crystal  space group  system  functional  remark  result  expt.
CoAu2Zn5  I4/mmm  (100) surface, 3.9 Å film  DFT (r2SCAN)  -  average nearest-neighbor distance 2.511 Å; z$_{max}$ − z$_{min}$ of the slab's atomic positions 2.630 Å; shortest nearest-neighbor distance 2.374 Å  -
Ag$_2$GeTe$_3$  Cmc2$_1$  (010) face, 7.6 Å film  PBEsol+D3(BJ)  -  ionization potential 5.15 eV  -
α-PbO2-type GeO$_2$  -  -  DFT-LDA  -  formation enthalpy -2.01 eV/atom  GeO2 (phase not stated): formation enthalpy -538 kJ/mol, or -1.86 eV/atom (298 K)
Ba$_3$NiO$_4$  R$\bar{3}$c  Ta replacing Ni, 1 in 4  hybrid DFT (HSE06)  -  theoretical energy separation between the highest filled and lowest empty states 1.007 eV; net spin magnetization integrated over the cell 5 μ_B; largest atomic spin magnetic moment 1.536 μ_B  -
SrAs$_2$S$_6$  P$\bar{3}$1m  -  rVV10  doubtful: it includes the strain energy of another functional's geometry  formation enthalpy -0.39 eV/atom  -
Pd$_6$AgBi  P4/mmm  -  DFT-LDA  -  average DOS within approximately ±0.4 eV of the Fermi level 0.752 states/eV per atom  -
ordered Zn$_{0.2}$Cd$_{0.4}$Hg$_{0.4}$Se$_{0.4}$Te$_{0.6}$  Cm  -  Stillinger-Weber (force field)  -  mean atomic volume 30.3 Å³ per atom  -
NbRhNi$_2$  Pmmn  -  DFT (PBEsol)  -  average DOS within approximately ±0.2 eV of the Fermi level 0.473 states/eV per atom; VRH shear modulus G 99.85 GPa; VRH Young's modulus 264.1 GPa; Hill-averaged Poisson ratio 0.323; longitudinal sound speed in the polycrystalline material 6.108 km s⁻¹; transverse elastic wave velocity in the polycrystal 3.125 km s⁻¹  -
V$_6$CrRu$_5$  Immm  -  hybrid DFT (HSE06)  -  average DOS within approximately ±0.4 eV of the Fermi level 0.788 states/eV per atom  -
Pd$_2$CuAl$_4$  P4/mmm  In replacing Al, 1 in 16  DFT (r2SCAN)  -  lattice parameter a 4.240 Å; c 5.982 Å; average distance from the dopant site to its 12 nearest neighbors 2.864 Å; relative change in volume per atom 1.705 %  -
3C-SrIrO$_3$  -  (100) face, 5.6 Å film  DFT (r2SCAN)  -  theoretical electronic band gap 0.00 eV  bulk SrIrO3 (Pnma): band gap 0 eV (a metal, no gap)
Sr$_2$LaCu$_9$  C2/m  neutral Cu vacancy (site 3 of 3), 36-atom cell, from the pure elements  hybrid DFT (HSE06)  doubtful: it includes the strain energy of another functional's geometry  formation enthalpy 0.83 eV  -
h-TiAl$_2$  -  Ru replacing Al (site 1 of 3), 6.25% Ru  v2-sregTM  -  average DOS within approximately ±0.4 eV of the Fermi level 0.562 states/eV per atom  -
ZrVAg  P4/nmm  (110) face, 8.6 Å film  DFT (r2SCAN)  -  average DOS within approximately ±0.2 eV of the Fermi level 1.083 states/eV per atom  -
Ti$_2$Al  P6$_3$/mmc  (10$\bar{1}$0) face, 11.7 Å film  DFT-LDA  -  average DOS within approximately ±0.2 eV of the Fermi level 1.537 states/eV per atom  -
Co$_2$PtAl$_3$  -  slab cut parallel to the (110) plane, about 8 Å thick (on the ordered crystal's own axes)  DFT (PBEsol)  -  lattice parameter a 3.956 Å; cell parameter along the b axis 9.414 Å; average nearest-neighbor distance 2.465 Å; vertical distance between the top and bottom atoms 6.220 Å  -